[r2SCAN] hcp Nb: density of states within about 0.2 eV of the Fermi level = 1.310 states/eV per atom, mean Fermi velocity = 5.151 10⁵ m/s
[HSE06] ordered In0.3Ga0.1Al0.6As0.6Sb0.4 in C2, +2% axial strain in the [100] direction: lattice constant a = 6.119 Å, lattice constant b = 29.80 Å, lattice constant c = 5.962 Å, density = 4.621 g/cm³, mean distance to the nearest neighbour = 2.567 Å, shortest distance from Al to its first shell of neighbours = 2.504 Å
[EAM (force field)] ZrW3 in Immm: volume = 16.9 Å³ per atom
[r2SCAN] NiTi in P-3, -1% biaxial strain in the (0001) plane: lattice constant a = 7.141 Å, lattice constant c = 5.403 Å, density = 6.674 g/cm³, mean distance to the nearest neighbour = 2.456 Å, shortest distance from Ni to its first shell of neighbours = 2.387 Å, longest distance from Ni to its first shell of neighbours = 3.036 Å [observed: unstrained NiTi (phase not stated): density 6.5 g/cm³; unstrained NiTi (P-3): a = 7.341, c = 5.27 Å (diffraction)]
[HSE06+D3(BJ)] C26H16S2 in P2/c: calculated band gap = 3.20 eV
[PBEsol] MgNi2Ga in Fm-3m, keeping the MgPd2Ga lattice: elastic constant C44 = 12.54 GPa, largest spin moment on one atom = 0.000 μB, Poisson's ratio (Hill average) = 0.421, longitudinal speed of sound in a polycrystal = 3.450 km/s, transverse speed of sound in a polycrystal = 1.277 km/s, elastic Debye temperature = 176.1 K
[HSE12] Fe6InSb in P4/mmm, ε_biax = +1.2% in the (001) plane (remark: doubtful): energy relative to the unstrained cell = 1.091 meV/atom, mean in-plane stress, positive in tension = 0.950 GPa
[HSE06] TmNiGe in P63/mmc, on the lattice of TmAuGe: calculated band gap = 0.00 eV
[HSE06] Mo8Pd in I4/mmm: volume = 15.4 Å³ per atom
[HSE06] Ti6O in P-31m, ε_biax = -2.4% in the (11-20) plane: calculated band gap = 0.00 eV
[PBEsol+DMFT] VPd6Au2 in C2/m: calculated band gap = 0.00 eV
[PBEsol] Be2GeSiSb4 in I-4: volume = 24.5 Å³ per atom
[PET-OMat-S (machine-learned potential)] ordered BaMgAl0.25Ga0.75 in I4mm, +0.75% axial strain in the [110] direction: volume = 31.5 Å³ per atom
[GW (G₀W₀@r2SCAN)] C6HBr2N3O6 in C2, external pressure of 1.5 GPa: calculated band gap = 4.82 eV
[PBEsol+DMFT] MnCo4In3 in R-3m, +1.5% equibiaxial strain in (0001), other strain components zero: largest lasting moment of a d shell in the paramagnet = 3.649 μB, largest instantaneous moment of a d shell = 3.788 μB
[LDA] HfSiO4 in P-4m2: calculated smallest direct gap = 2.601 eV
[r2SCAN] FeAsO4 in C2 (remark: doubtful: it includes the strain energy of another functional's geometry): formation energy = -1.36 eV per atom [observed: FeAsO4 (P21/c): formation enthalpy -899 kJ/mol (298.15 K, calorimetry)]
[SCAN] CsVCl6 in F-43m: volume = 32.4 Å³ per atom
[MS1] NbMoO5 in Amm2, external pressure of 2 GPa: net magnetic moment = 0.13 μB per atom
[r2SCAN] V3Nb5 in P4/mmm: reflectance at 589 nm = 56.37 %, refractive index at 193 nm = 0.804
[HSEsol] CaIrPb2 in Cmcm, -1% biaxial strain in the (001) plane: volume = 23.2 Å³ per atom
[MACE-MPA-0 (machine-learned potential)] Zr2Ir3CuSi4 in P-4m2, ε_biax = +3% in the (001) plane: volume = 16.2 Å³ per atom
[HSE06] Ag2CdSiSTe3 in Cm (remark: doubtful: it includes the strain energy of another functional's geometry): formation energy = -0.33 eV per atom
[HSE12s] LaC2 in C2/c: density of states within about 0.2 eV of the Fermi level = 0.254 states/eV per atom
[PBEsol] ordered RbTa0.5Nb0.5O3 in Imm2: volume = 13.3 Å³ per atom
[LDA] Na3VTe4 in P-43m (remark: doubtful: it includes the strain energy of another functional's geometry): formation energy = -0.40 eV per atom
[r2SCAN] BaMg2As2O8 in R-3: volume = 13.0 Å³ per atom
[HSE12s] SrAu3 in R-3m: calculated band gap = 0.00 eV
[r2SCAN] ilmenite CdSnO3 in R-3, -2.4% axial strain in the [1-100] direction (remark: doubtful): hole mass (harmonic mean over directions) = 2.559 m_e
[TM] InGeSb in Cm, keeping the InSnSb lattice: density of states within about 0.4 eV of the Fermi level = 0.487 states/eV per atom
[r2SCAN] ordered Ga0.75Al0.25Sb0.25As0.75 in P3m1: volume = 24.3 Å³ per atom
[WC] SnCd5Se3TeS2 in Cm, under +4.5% shear between [010] and [100]: density of states within about 0.4 eV of the Fermi level = 0.097 states/eV per atom